compound  space group  system  theory  computed minimum direct energy gap [eV]  experiment
S5Se3Sn4  Cm  -2.4% biaxial strain in the (001) plane, other dimensions held  HSE06@PBE  1.044  unstrained SnS1.25Se0.75 (alloy, P-3m1): optical gap 1.71 eV (300 K, piezoreflectance)